compound	symmetry	functional	bulk modulus B0 [GPa]	experimental value
CdSnSi2O7	C2	MACE-MPA-0 (machine-learned potential)	146	-
InGa5N2As4	Pm	PET-OMAD-S (machine-learned potential)	82	-
tetragonal Al₂Pt	P4/mmm	MACE-MPA-0 (machine-learned potential)	131	-
cubic CoFe	Pm3̄m	DFT-PBEsol	217	bulk modulus = 188 GPa (300 K)
trigonal ReSSe	P3̄m1	vdW-DF-cx	56	-
epsilon-Fe	-	MACE-MPA-0 (machine-learned potential)	203	Fe (Im-3m): bulk modulus = 168 GPa
monoclinic ordered MoSe₁.₂₅Te₀.₇₅	Pm	SevenNet-0+D3(BJ) (machine-learned potential)	52	-
rhombohedral ordered In₀.₅Ga₀.₅Se	R3m	r²SCAN+D3(BJ)	32	-